HSE gives a (010)-oriented SrCa3Zn surface (Cm) (4.1 Å thick film) (remark: doubtful) a density of states within about 0.2 eV of the Fermi energy of 0.797 states/eV per atom.
r²SCAN predicts that the (110) surface of AcSCl (F-43m) (17.2 Å film) has a specific surface energy of 0.5 J/m².
GGA-PBEsol gives a phosphorus dopant on a polonium site in Ba2CdPoO6 (Fm-3m) (substitution level 1/4) a calculated widest band gap in the vicinity of the Fermi level of 1.396 eV and a calculated occupied-unoccupied gap of 0.000 eV.
HSE gives a neutral arsenic self-interstitial in ordered Ga0.6Al0.4As0.6Sb0.4 (Imm2) (30 atoms per supercell) (remark: doubtful) a calculated widest band gap in the vicinity of the Fermi level of 0.365 eV and a total spin magnetic moment of the cell of 1 Bohr magnetons.
mBEEF gives a (001)-oriented Pd8AuZn2 surface (C2/m) (11.8 Å thick film) a calculated energy gap of 0.0 eV.
GGA-PBEsol gives Mg6Cd15Sb2Te19 (P1) (far pair) (remark: doubtful) a defect–defect interaction energy (negative if attractive) of 0.454 eV.
r²SCAN predicts that a phosphorus dopant on a selenium site in CuIn5S4Se4 (P-42m) (substitution level 1/8) has a substitution energy E_sub of 1.6 eV.
r²SCAN predicts that an oxygen dopant on a nitrogen site (site 2 of 3) in Ga6Al2N3As5 (P1) (substitution level 1/6) (remark: doubtful: a label or description may not fit the structure that was computed) has an average distance from the dopant site to its 4 nearest neighbors of 2.255 Å.
GGA-PBEsol gives a (101)-oriented Ti3Mo2Zn surface (P4/mmm) (9.0 Å thick film) (remark: doubtful: the average over energy may be far from the value at the Fermi level itself, and can even change the other way) a density of states within about 0.2 eV of the Fermi energy of 1.132 states/eV per atom.
PET-OMat-S (machine-learned potential) gives Al7BSb8 (Imm2) a Voigt–Reuss–Hill shear modulus of 19.54 GPa, an E_VRH of 51.51 GPa, a maximum zone-centre vibrational frequency of the computational cell of 448.8 cm^-1, a ΔE_mix vs. P42/mnm AlSb and P42/mnm BSb of 54.36 meV atom⁻¹, a ν_VRH of 0.318 and an estimated Vickers hardness (empirical correlation) of 2.950 GPa.
As measured, LiO (P63/mmc) has a volume of 8.37 Å³/atom (diffraction). GGA-PBEsol gives LiO (Pnma) an average volume per atom of 8 Å³/atom.
GGA-PBEsol predicts that Au8CuSn2 (Immm) has a density of states within about 0.4 eV of the Fermi energy of 0.337 states/eV per atom.
HSE predicts that a (110)-oriented TiAuAl surface (I4mm) (8.3 Å thick film) has a calculated energy gap of 0.0 eV.
r²SCAN+rVV10 predicts that a tantalum dopant on a scandium site in Sc2ZrCo3 (P4/mmm) (substitution level 1/8) (remark: doubtful) has a total spin magnetic moment of the cell of 7.138 Bohr magnetons.
HSE predicts that V5Cr (Cmmm) has a calculated energy gap of 0.0 eV.
SevenNet-0 (machine-learned potential) predicts that TiCo7Ni (Imm2) has an E_form of -0.1 eV per atom.
GGA-PBEsol gives Pb2TiSnO6 (P4/mmm) a Voigt–Reuss–Hill shear modulus of 90.95 GPa, an E_VRH of 233.0 GPa, a C11 of 301.7 GPa, a C12 of 121.6 GPa, a C13 of 113.3 GPa and a C33 of 297.0 GPa.
SevenNet-0 (machine-learned potential) predicts that a (11-20)-oriented WC-type TaN surface (5.9 Å thick film) has a specific surface energy of 2.1 J/m².
HSE gives a (010)-oriented Ba2In2Bi2P surface (C2/m) (6.5 Å thick film) (remark: doubtful: it includes the strain energy of another functional's geometry) a specific surface energy of 0.5 J/m².
r²SCAN+SOC predicts that a gallium dopant on a germanium site in CaNiAgGe (P4/nmm) (substitution level 1/8) has a density of states within about 0.4 eV of the Fermi energy of 0.569 states/eV per atom.
MACE-MPA-0 (machine-learned potential) gives the neutral carbon interstitial in Mg4SnSb (P4/mmm) (48-atom supercell, elemental reference states) a defect formation enthalpy ΔH_f of 1.7 eV.
r²SCAN gives a (110)-oriented PtCuAl surface (F-43m) (10.2 Å thick film) a density of states within about 0.2 eV of the Fermi energy of 0.332 states/eV per atom.
LDA gives a (10-10)-oriented Y3CBi surface (P63/mmc) (17.5 Å thick film) a density of states within about 0.2 eV of the Fermi energy of 1.033 states/eV per atom.
MACE-MPA-0 (machine-learned potential) gives Mg3PdAl3Ge2 (P-62m) a compression modulus of 78 GPa.